Computed values

CuWMoAl [F-43m]
functional: DFT (PBEsol)
density: 10.68 g/cm³
mean distance to the nearest neighbour: 2.655 Å
lattice constant a: 6.130 Å
mean distance from the Cu site to its 8 nearest neighbours: 2.655 Å

hafnium tantalum carbide HfTaC [R3m]
functional: DFT (PBEsol)
density: 13.98 g/cm³
mean distance to the nearest neighbour: 2.192 Å
lattice constant a: 3.175 Å
lattice constant c: 15.16 Å
mean distance from the Ta site to its 3 nearest neighbours: 2.164 Å

Al2AsP [P-4m2]
functional: DFT (PBEsol)
density: 3.065 g/cm³
mean distance to the nearest neighbour: 2.400 Å
mean distance from P to its 4 nearest neighbours: 2.386 Å
mean distance from As to its 4 nearest neighbours: 2.442 Å

In3AlP4 [P3m1]
functional: DFT (PBEsol)
density: 4.270 g/cm³
mean distance to the nearest neighbour: 2.473 Å
lattice constant a: 4.074 Å
lattice constant c: 13.40 Å
mean distance from the In site to its 4 nearest neighbours: 2.526 Å

antifluorite Mg2Sn [Fm-3m], +3% biaxial strain in the (001) plane
functional: DFT (PBEsol)
density: 3.490 g/cm³
mean distance to the nearest neighbour: 2.959 Å
shortest distance from Sn to its first shell of neighbours: 2.959 Å
longest distance from Sn to its first shell of neighbours: 2.959 Å
strain normal to the (001) plane: -2.241 %
observed: unstrained Mg2Sn (antifluorite, Fm-3m): density 3.57 g/cm³

In2NSb [R3m]
functional: DFT (r2SCAN)
density: 6.296 g/cm³
mean distance to the nearest neighbour: 2.348 Å
lattice constant a: 3.956 Å
lattice constant c: 21.33 Å
mean distance from the Sb site to its 4 nearest neighbours: 2.796 Å

BSb [Fmm2]
functional: rev-vdW-DF2
density: 4.673 g/cm³
mean distance to the nearest neighbour: 2.145 Å
lattice constant a: 3.735 Å
lattice constant c: 6.431 Å
mean distance from the Sb site to its 3 nearest neighbours: 2.150 Å

antifluorite K2O
functional: DFT (PBEsol)
density: 2.469 g/cm³
mean distance to the nearest neighbour: 2.740 Å
lattice constant a: 6.328 Å
mean distance from the K site to its 4 nearest neighbours: 2.740 Å
observed: density 2.32 g/cm³ (cubic, 293 K, listed as specific gravity), a = 6.45 Å (cF12)

ilmenite CdSnO3 [R-3]
functional: DFT (PBEsol)
density: 7.097 g/cm³
mean distance to the nearest neighbour: 2.095 Å
lattice constant a: 5.493 Å
lattice constant c: 14.99 Å
mean distance from Sn to its 6 nearest neighbours: 2.092 Å
observed: a = 5.453, c = 14.96 Å (ilmenite, 298 K); CdSnO3 (perovskite type, Pnma): density 7.615 g/cm³ (X-ray cell volume)

aluminum gallium phosphide Al3GaP4 [P-43m]
functional: DFT (PBEsol)
density: 2.796 g/cm³
mean distance to the nearest neighbour: 2.365 Å
lattice constant a: 5.464 Å
mean distance from Ga to its 4 nearest neighbours: 2.364 Å
mean distance from Al to its 4 nearest neighbours: 2.366 Å

tin germanide SnGe [F-43m], +1.5% biaxial strain in the (001) plane
functional: DFT (r2SCAN)
density: 5.433 g/cm³
mean distance to the nearest neighbour: 2.669 Å
shortest distance from Sn to its first shell of neighbours: 2.669 Å
longest distance from Sn to its first shell of neighbours: 2.669 Å
strain normal to the (001) plane: -1.301 %

perovskite KO3Ta, -1% biaxial strain in the (001) plane
functional: DFT (r2SCAN)
density: 7.091 g/cm³
mean distance to the nearest neighbour: 2.147 Å
shortest distance from O to its first shell of neighbours: 1.978 Å
longest distance from O to its first shell of neighbours: 2.005 Å
strain normal to the (001) plane: 0.372 %
observed: unstrained KO3Ta (cubic, Pm-3m): density 7.015 g/cm³ (single crystal)

AlAs2In2N [I-4m2]
functional: DFT (r2SCAN)
density: 5.341 g/cm³
mean distance to the nearest neighbour: 2.345 Å
lattice constant a: 3.962 Å
lattice constant c: 16.65 Å
mean distance from the N site to its 4 nearest neighbours: 2.259 Å

intermetallic TaW2Nb [F-43m]
functional: DFT (PBEsol)
density: 16.18 g/cm³
mean distance to the nearest neighbour: 2.775 Å
lattice constant a: 6.410 Å
mean distance from the Nb site to its 8 nearest neighbours: 2.775 Å

intermetallic TaNbCo6 [P-6m2]
functional: DFT (PBEsol)
density: 11.28 g/cm³
mean distance to the nearest neighbour: 2.451 Å
lattice constant a: 5.102 Å
lattice constant c: 4.097 Å
mean distance from the Nb site to its 12 nearest neighbours: 2.560 Å

molybdenum niobium silicide MoNbSi [P3m1]
functional: DFT (PBEsol)
density: 7.441 g/cm³
mean distance to the nearest neighbour: 2.529 Å
lattice constant a: 3.190 Å
lattice constant c: 5.493 Å
mean distance from the Mo site to its 6 nearest neighbours: 2.595 Å

C2GeW [P3m1]
functional: DFT (r2SCAN)
density: 9.307 g/cm³
mean distance to the nearest neighbour: 2.004 Å
lattice constant a: 3.183 Å
lattice constant c: 5.705 Å
mean distance from the Ge site to its 4 nearest neighbours: 1.986 Å

pyrite-type RuS2 [Pa-3]
functional: DFT (PBEsol)
density: 6.317 g/cm³
mean distance to the nearest neighbour: 2.242 Å
lattice constant a: 5.580 Å
mean distance from the S site to its 4 nearest neighbours: 2.300 Å
observed: density 6 g/cm³ (laurite, pyrite type), a = 5.609 Å

spinel In2S4Zn
functional: DFT (PBEsol)
density: 4.740 g/cm³
mean distance to the nearest neighbour: 2.432 Å
lattice constant a: 10.59 Å
mean distance from the Zn site to its 4 nearest neighbours: 2.363 Å
observed: density 4.74 g/cm³ (spinel, prepared at 40 kbar and 670 K, quenched), a = 10.622 Å

intermetallic W2Ag [P-3m1]
functional: DFT (PBEsol)
density: 16.55 g/cm³
mean distance to the nearest neighbour: 2.621 Å
lattice constant a: 4.585 Å
lattice constant c: 2.621 Å
mean distance from the W site to its 14 nearest neighbours: 2.931 Å

intermetallic Ta3Ru2Ti [P4/mmm]
functional: DFT (PBEsol)
density: 13.84 g/cm³
mean distance to the nearest neighbour: 2.731 Å
lattice constant a: 3.139 Å
lattice constant c: 9.660 Å
mean distance from the Ti site to its 12 nearest neighbours: 2.894 Å

CNTaV [P-6m2]
functional: DFT (PBEsol)
density: 9.328 g/cm³
mean distance to the nearest neighbour: 2.056 Å
lattice constant a: 3.562 Å
lattice constant c: 4.179 Å
mean distance from the V site to its 4 nearest neighbours: 2.065 Å

rock-salt BaS [Fm-3m], -1% biaxial strain in the (001) plane
functional: DFT (PBEsol)
density: 4.487 g/cm³
mean distance to the nearest neighbour: 3.139 Å
shortest distance from S to its first shell of neighbours: 3.139 Å
longest distance from S to its first shell of neighbours: 3.181 Å
strain normal to the (001) plane: 0.323 %
observed: unstrained BaS (Fm-3m): density 4.25 g/cm³ (given as specific gravity)

B2 AuY [Pm-3m]
functional: DFT (PBEsol)
density: 10.61 g/cm³
mean distance to the nearest neighbour: 3.075 Å
lattice constant a: 3.550 Å
mean distance from the Au site to its 8 nearest neighbours: 3.075 Å
observed: a = 3.559 Å (diffraction)